Simulation summary

According to HSEsol, Al2PbS2Se2 in Cccm, No. 66 has a computed Eg of 3.0 eV.

At the HSE06 hybrid DFT level, BaLa2ZnO5 in I4/mcm shows a computed Eg of 4.7 eV. Measurements on it find an optical gap of 4.7 eV (roughly, from a Tauc plot for an indirect gap, at an unstated temperature, by diffuse reflectance, on a powder).